Simulation summary

Formula, Symmetry, Method, Cell volume per atom [Å3/atom], measured
Sr2O(CN2), "Ibam, orthorhombic", DFT-r2SCAN, 16.4, -
Ti4In2C, "Pnnm, orthorhombic", DFT-r2SCAN, 17.0, -
Mg5SeS4, "C2/m, monoclinic", DFT-r2SCAN, 18.2, -
LaCu3Fe4O12, Im-3, r2SCAN+U, 10.2, "volume 10.21 Å³/atom (100 K, diffraction)"
Fe5Al4Si, P4/mmm, DFT-r2SCAN, 11.9, -
Tc3Ru, "P63/mmc, hexagonal", DFT-r2SCAN, 14.0, -
ScV2Ga4, "I4/mmm, tetragonal", DFT-r2SCAN, 15.7, -
NiP3, "Im-3, cubic", DFT-r2SCAN, 14.8, volume 14.92 Å³/atom (diffraction)
LaB2C, R-3m, DFT-r2SCAN, 13.0, -
MnP-type RhGe, -, DFT-r2SCAN, 15.1, volume 15.01 Å³/atom (diffraction)
La2CuFeO6, "R-3, rhombohedral", HSEsol, 11.4, -
PbMgO3, "R-3, rhombohedral", DFT-r2SCAN, 12.2, -
CaCoN, "P42/mmc, tetragonal", DFT-r2SCAN, 14.9, -
MnGaB, "Cmmm, orthorhombic", DFT-r2SCAN, 11.7, -
NiPdSi, "P4/nmm, tetragonal", DFT-r2SCAN, 12.6, -
Zr4CN3, R-3m, DFT-r2SCAN, 12.3, -